First-principles data

Within r2SCAN meta-GGA, Pt₅Co₂Fe [No. 65] is found to have a mean atomic volume of 14.1 Å³ per atom.
LuGeTeO₆ [No. 149] was studied in MACE-MPA-0 (machine-learned potential), where its mean atomic volume equals 12.5 Å³ per atom.
Within r2SCAN meta-GGA, Ta3WB4 [Cm] (Imm2 order) is found to have a mean atomic volume of 11.0 Å³ per atom.
Cu₂NiBa [No. 166] was studied in HSE06 hybrid DFT, where its mean atomic volume equals 21.1 Å³ per atom.
Within DFT (PBEsol), Cu₈Ni₂RhRu [No. 139] is found to have a mean atomic volume of 11.6 Å³ per atom.
Al₂AgS₄ [No. 111] (ε_biax = +1% in the (001) plane) was studied in optB88-vdW, where its mean atomic volume equals 22.6 Å³ per atom.
Within MACE-MPA-0 (machine-learned potential), ZnLi₂Br₂I₂ [No. 1] (+1% uniaxial deformation along [010]) is found to have a mean atomic volume of 33.0 Å³ per atom.
Hf₂WSi₂C₅ [No. 160] was studied in r2SCAN meta-GGA, where its mean atomic volume equals 13.0 Å³ per atom.
Within DFT-LDA, CdBaAsF [No. 129] is found to have a mean atomic volume of 21.9 Å³ per atom.
Within PET-MAD-S 1.6 (machine-learned potential), AuPt₂Ni₂Sc [No. 44] is found to have a mean atomic volume of 15.0 Å³ per atom.
SrCo3B [Imma] was studied in r2SCAN meta-GGA, where its mean atomic volume equals 14.9 Å³ per atom.
Within HSE06 hybrid DFT, SrSnO₃ (strontium tin oxide) [No. 74] (+2.4% uniaxial deformation along [010]) is found to have a mean atomic volume of 13.4 Å³ per atom. Experiment gives unstrained SrSnO3 (Pnma) a volume of 13.13 Å³/atom (diffraction).
Cs2NaNF6 [Fm-3m] (at 6 GPa) was studied in r2SCAN+D4+SOC, where its mean atomic volume equals 14.1 Å³ per atom.
Within r2SCAN+rVV10, AlB2-type tantalum diboride is found to have a mean atomic volume of 9.1 Å³ per atom. When TaB2 (P6/mmm) is measured, the volume is 8.98 Å³/atom (diffraction).
Within MACE-MPA-0 (machine-learned potential), CdBeSi₂As₄ [No. 82] is found to have a mean atomic volume of 22.2 Å³ per atom.
Within PET-OMat-S (machine-learned potential), Al₃Ni₂ [No. 139] (+1.2% uniaxial deformation along [100]) is found to have a mean atomic volume of 12.8 Å³ per atom.
Within PET-OMat-S (machine-learned potential), PtCoSi [No. 129] (-2.25% uniaxial deformation along [001]) is found to have a mean atomic volume of 12.8 Å³ per atom.
Within PET-OMat-S (machine-learned potential), Mn₃Ba₂Sb₂O₂ [No. 139] (remark: doubtful: it relaxed to a cell whose proportions differ from the given one's by over 8%) is found to have a mean atomic volume of 23.6 Å³ per atom.
In6N4PAs [P3m1] (at 6 GPa) was studied in OFR2, where its mean atomic volume equals 17.8 Å³ per atom.
Within DFT-LDA, CsZn4P2As [P4/mmm] is found to have a mean atomic volume of 20.4 Å³ per atom.
Co₄Ir₃ [No. 160] (-2% uniaxial deformation along [11̄00]) was studied in DFT (PBEsol), where its mean atomic volume equals 12.1 Å³ per atom.
GeBi₂S₂Te₂ [No. 44] (under an applied pressure of 4 GPa) was studied in r2SCAN meta-GGA, where its mean atomic volume equals 27.8 Å³ per atom.
stannite AZTS (under an applied pressure of 3 GPa) was studied in HSE06 hybrid DFT, where its mean atomic volume equals 22.1 Å³ per atom.
Ti₂NiFeO₆ [No. 146] was studied in SevenNet-0 (machine-learned potential), where its mean atomic volume equals 10.6 Å³ per atom.
Within PET-OMat-S (machine-learned potential), Si7Ge2Sn5 [R3m] is found to have a mean atomic volume of 26.2 Å³ per atom.
Within HSE06 hybrid DFT, InTlNa₂I₄ [No. 74] is found to have a mean atomic volume of 39.3 Å³ per atom.
MgGeO3 [Pbca] (-2.25% biaxial strain in the (001) plane) was studied in rigid-ion Morse (force field), where its mean atomic volume equals 11.7 Å³ per atom. Experimentally, unstrained MgGeO3 (C2/c) has a volume of 10.88 Å³/atom (293 K, diffraction).
AgRu₅Nb₄ [No. 12] was studied in DFT-LDA, where its mean atomic volume equals 15.2 Å³ per atom.
TlHgCsCl₆ [No. 149] (+3% uniaxial deformation along [112̄0]) was studied in PET-MAD-S 1.6 (machine-learned potential), where its mean atomic volume equals 35.6 Å³ per atom.
Al₅InAs₄P₂ [No. 156] was studied in HSE06 hybrid DFT, where its mean atomic volume equals 22.9 Å³ per atom.
C₃H₆O [No. 14] was studied in rVV10, where its mean atomic volume equals 8.1 Å³ per atom. Experimentally, it has a volume of 8.91 Å³/atom (100 K, diffraction).
C6H2F4O2 [P21/c] (+3% biaxial strain in the (010) plane) was studied in HSE06+D3(BJ), where its mean atomic volume equals 11.3 Å³ per atom.